crystal	symmetry	case	functional	V/N [Å^3/atom]	measured
SnSi2Ge3	P3m1	-0.5% biaxial strain in the (0001) plane	PET-OMat-S (machine-learned potential)	24.3	-
TiW3	Ama2, orthorhombic	-	SevenNet-l3i5 (machine-learned potential)	16.1	-
Ga3AlPAs3	R3m	-2.4% biaxial strain in the (11-20) plane	DFT-PBEsol	21.3	-
GaWTaTi	F-43m, cubic	-	DFT-HSE06	16.2	-
Zn2CdBeS4	Amm2, orthorhombic	-	vdW-DF2	21.4	-
W3TaSi8	Pmmm, orthorhombic	-	SCAN	13.5	-
Ag3CuTi2	P-6m2, hexagonal	-	PET-OMAD-S (machine-learned potential)	15.6	-
NiAs-type CrTe	P63/mmc, hexagonal	-	MS-PBEl	23.5	volume = 21.31 Å³/atom (diffraction)
In2MgSr3	P4/mmm, tetragonal	-	DFT-r2SCAN	34.6	-
PdRh2Mg6	P-3m1, trigonal	-	rMS-RPBEl	17.2	-
SnCd2O4	Pbam, orthorhombic	(100) biaxial strain, ε = +1.2%	MACE-MPA-0 (machine-learned potential)	13.4	unstrained SnCd2O4 (Pbam): volume = 12.51 Å³/atom (diffraction)
Mg3BiI3	Pm	-	DFT (LDA)	37.3	-